Compound	Symmetry	Case	Method	Atomic volume [Å3/atom]	experiment
NbPd2Al	P4/mmm	pressurized to 4 GPa	HISS	14.7	-
BaSrMg4In2Ga2	Amm2	-	HSE06 hybrid DFT	27.2	-
HfZr3Pd2	P4mm	pressurized to 8 GPa	WC	18.4	-
tantalum disulfide (TaS2)	R-3m	under biaxial strain of -2.4% in the (0001) plane	DFT-LDA	17.8	unstrained TaS2 (Fmm2): volume 35.06 Å³/atom (diffraction)
niobium diphosphide (NbP2)	C2/m	-	HSE06 hybrid DFT	15.7	-
AgIn3P2Se2	P-4m2	-	DFT-LDA	25.5	-
NiGe	I41/amd	-	PET-MAD-S 1.6 (machine-learned potential)	12.6	NiGe (Pnma): volume 13.40 Å³/atom (diffraction)
lithium peroxide (LiO)	P-62m	-	GGA-PBEsol	8.1	LiO (P63/mmc): volume 8.37 Å³/atom (diffraction)
Zr3NbO8	P-43m	-	MACE-MPA-0 (machine-learned potential)	11.6	-
copper(III) fluoride (CuF3)	C2/m	-	HSE06+D3(BJ)	12.3	-
MnPd2PtO6	Cmmm	under biaxial strain of -0.75% in the (001) plane	MACE-MPA-0 (machine-learned potential)	11.6	-
RbYIn2I6	R3	-	r2SCAN meta-GGA	48.3	-